Computed values

formula; space group; system; method; remark; result; measured
tetragonal Ba₂AgCuTe₂F₂; No. 115; -; SevenNet-l3i5 (machine-learned potential); -; formation energy from the elements -1.96 eV per atom; -
FeCo2Al3; I4/mmm; I4/mmm order with 67% unlike pairs; DFT (PBEsol); -; "average DOS within approximately ±0.4 eV of the Fermi level 0.724 states/eV per atom; energy relative to the ordered P4/mmm structure -7.251 meV atom⁻¹; isotropic shear modulus μ (Hill approximation) 131.1 GPa; Young's modulus (Voigt–Reuss–Hill average) 321.2 GPa; highest zone-center phonon frequency of the computed cell 401.8 cm⁻¹; Poisson's ratio (Hill) 0.225"; -
Cs3NaS2; P-4m2; -; PBEsol0; -; theoretical direct gap Eg,dir 3.316 eV; -
tetragonal NbTi₆Mo; No. 123; -; DFT (PBEsol); -; "mass density 6.079 g/cm³; mean NN distance 2.740 Å; cell length a 4.494 Å; lattice constant c 6.437 Å; average nearest-neighbor distance at the 8-coordinate Ti site 2.765 Å"; -
orthorhombic Pt₂Ni₃TiAl₆; No. 38; uniaxial strain ε = +1.5% along [100]; r2SCAN meta-GGA; -; V/N 13.5 Å³/atom; -
rhombohedral BeMg₃S₂Se₂; No. 160; -; DFT (PBEsol); -; average electron effective mass 0.24 m0; -
hexagonal Ti₂AlRuN₄; No. 187; -; DFT (PBEsol); -; V/N 9.4 Å³/atom; -
tetragonal CO₂; No. 136; -; GLLB-SC; -; theoretical band gap 11.31 eV; -
rhombohedral CuAlS₂; No. 160; -; r2SCAN meta-GGA; -; V/N 18.5 Å³/atom; CuAlS2 (I-42d): volume = 18.57 Å³/atom (diffraction)
HfNi3; Pmmn; -; AM05; -; formation energy from the elements -0.49 eV per atom; HfNi3 (P63/mmc): formation enthalpy = -200 kJ/mol
trigonal Eu₂H₃Cl; No. 164; -; GAM; -; V/N 17.6 Å³/atom; -
tetragonal YbMnSb₂; No. 129; parallel magnetic moments; BLYP; 4f moments left out; net magnetization 0.96 Bohr magnetons per atom; -
monoclinic La₃LuTe₂SeS; No. 6; -; HSE06 hybrid DFT; -; average DOS within approximately ±0.2 eV of the Fermi level 0.276 states/eV per atom; -
TaWSSe3; P-3m1; -; DFT-LDA; -; V/N 19.7 Å³/atom; -
tetragonal Y₂CoPt₃Si₄; No. 115; -; DFT (PBEsol); -; net magnetization 0.07 Bohr magnetons per atom; -
Na3AuTe2; I4132; +2.4% uniaxial strain along [111]; r2SCAN meta-GGA; -; average electron effective mass 0.27 m0; -
Ta3NbO10; P1; -; DFT (PBEsol); -; V/N 12.0 Å³/atom; -
D022 VAl₃; -; -; WC; -; "spectral reflectance at 589 nm 55.09 %; refractive index at 589 nm 5.196; absorption index k at 589 nm 2.809; refractive index at 193 nm 0.855; absorption index k at 193 nm 3.138"; -
BeCd3Se2Te2; Pmm2; -; r2SCAN meta-GGA; -; "photon energy at which the absorption coefficient reaches 10 μm⁻¹ 2.566 eV; spectral reflectance at 589 nm 24.75 %; refractive index at 589 nm 2.964; refractive index at 193 nm 1.747; absorption index k at 193 nm 2.066"; -
tetragonal ZrTiPd₂; No. 123; -; MS-PBEl; -; V/N 17.0 Å³/atom; -
triclinic NaAgI₆; No. 2; +1.5% biaxial strain parallel to (001); AM05; doubtful: it relaxed to a cell whose proportions differ from the given one's by over 8%; "reciprocal of the direction-averaged inverse hole effective mass 0.225 m0; energy difference ΔE with respect to the unstrained lattice 0.756 meV atom⁻¹; average in-plane normal stress (+ tensile, − compressive) 0.195 GPa"; -
monoclinic Sr₂AgMg; No. 11; -; PET-OMat-S (machine-learned potential); -; V/N 35.8 Å³/atom; -
tetragonal Ga₄P₃As; No. 121; in the Ga₄P₃Sb lattice; HSE06 hybrid DFT; -; "photon energy at which the absorption coefficient reaches 10 μm⁻¹ 2.954 eV; refractive index at 193 nm 1.923; absorption index k at 193 nm 2.608"; -
orthorhombic TiNb₁₁; No. 65; uniaxial strain ε = -2% along [100]; DFT (PBEsol); doubtful: the k-mesh, or the interpolation on it, may be too coarse; "energy difference ΔE with respect to the unstrained lattice 1.727 meV atom⁻¹; σ_uniaxial (tensile > 0) -0.879 GPa"; -